Benchmark for CaMgB6O8(OH)6·3H2O (P2/c)

### Volume
| source | value | notes |
|---|---|---|
| DFT (r2SCAN) | 8.47 Å³/atom | calculated |
| experiment | 8.54 Å³/atom | diffraction |

### Density
| source | value | notes |
|---|---|---|
| DFT (r2SCAN) | 2.19 g/cm³ | calculated |
| experiment | 2.17 g/cm³ | hydroboracite |
| experiment | 2.2 g/cm³ | hydroboracite |